r2SCAN+rVV10 gives orthorhombic La₄P₃Se [Cmmm] a magnetic moment of 0.00 Bohr magnetons per atom.
r2SCAN meta-GGA predicts that tetragonal Co₂Ga₃Ti₃ [P4/mmm] has a magnetic moment of 0.00 Bohr magnetons per atom.
r2SCAN+U gives tetragonal F₅K₂NaOV [I4mm] (remark: the magnetic order is undecided) a magnetic moment of 0.10 Bohr magnetons per atom.
HSE06 hybrid DFT gives tetragonal OPYZn [P4/nmm] a magnetic moment of 0.00 Bohr magnetons per atom.
revTPSS predicts that orthorhombic AlW₅ [Cmmm] has a magnetic moment of 0.00 Bohr magnetons per atom.
r2SCAN meta-GGA gives YCuTe2 [P2/m] a magnetic moment of 0.00 Bohr magnetons per atom.
r2SCAN meta-GGA gives monoclinic CdLi₈Tl₃ [Cm] a magnetic moment of 0.00 Bohr magnetons per atom.
r2SCAN meta-GGA predicts that Sm2Co3Ga9 [Cmcm] (remark: 4f moments left out) has a magnetic moment of 0.00 Bohr magnetons per atom.
HSE06+D3 predicts that La2SeF4 [R-3m] has a magnetic moment of 0.00 Bohr magnetons per atom.
r2SCAN meta-GGA gives NbFeGe [P-62m] a magnetic moment of 0.00 Bohr magnetons per atom.
r2SCAN+rVV10 gives monoclinic BaPd₂S₄ [P2₁/m] a magnetic moment of 0.00 Bohr magnetons per atom.
HSE06 hybrid DFT predicts that In2Ge2O7 [C2/m] has a magnetic moment of 0.00 Bohr magnetons per atom.
r2SCAN+U predicts that zircon-type CrErO₄ (remark: 4f moments left out) has a magnetic moment of 0.17 Bohr magnetons per atom.
r2SCAN meta-GGA gives GaCrO3 [R-3] a magnetic moment of 0.00 Bohr magnetons per atom.
rev-vdW-DF2 predicts that α-CF4 [C2/c] has a magnetic moment of 0.00 Bohr magnetons per atom.
HSE06 hybrid DFT predicts that cubic BaKLaO₆W [F-43m] has a magnetic moment of 0.00 Bohr magnetons per atom.
HSE06 hybrid DFT gives monoclinic O₇Ta₂Th [C2/m] a magnetic moment of 0.00 Bohr magnetons per atom.
r2SCAN meta-GGA predicts that orthorhombic BHf₃N₂ [Cmcm] has a magnetic moment of 0.00 Bohr magnetons per atom.
HSE06 hybrid DFT predicts that Li2SnN2 [P-3m1] has a magnetic moment of 0.00 Bohr magnetons per atom.
r2SCAN meta-GGA predicts that fct CoPt has a magnetic moment of 1.23 Bohr magnetons per atom. When it is measured, the net moment is 1.2 μB/atom.
r2SCAN meta-GGA gives Co3Al2Si [P-3m1] a magnetic moment of 0.25 Bohr magnetons per atom.
r2SCAN+U gives triclinic B₆MnO₁₈Sr₆Y [P-1] (remark: the magnetic order is undecided) a magnetic moment of 0.12 Bohr magnetons per atom.
r2SCAN meta-GGA gives orthorhombic InSbSe [Pnma] a magnetic moment of 0.00 Bohr magnetons per atom.
r2SCAN meta-GGA gives Bi12WO20 [I23] a magnetic moment of 0.00 Bohr magnetons per atom.
r2SCAN meta-GGA gives monoclinic CLa₅S₄ [C2/m] a magnetic moment of 0.00 Bohr magnetons per atom.
r2SCAN meta-GGA gives Heusler AlCu₂Sc a magnetic moment of 0.00 Bohr magnetons per atom.
r2SCAN meta-GGA predicts that tetragonal InScZr₂ [P4/mmm] has a magnetic moment of 0.00 Bohr magnetons per atom.
r2SCAN meta-GGA predicts that LiHfON [I41md] has a magnetic moment of 0.00 Bohr magnetons per atom.
r2SCAN meta-GGA predicts that Cu2BeSnS4 [I-42m] has a magnetic moment of 0.00 Bohr magnetons per atom.
r2SCAN meta-GGA gives rhombohedral C₃NTi₃V [R3m] a magnetic moment of 0.00 Bohr magnetons per atom.
r2SCAN meta-GGA gives orthorhombic GeIr₃La₄ [Pmm2] a magnetic moment of 0.00 Bohr magnetons per atom.
r2SCAN meta-GGA predicts that L12 Co₃Ta has a magnetic moment of 0.46 Bohr magnetons per atom.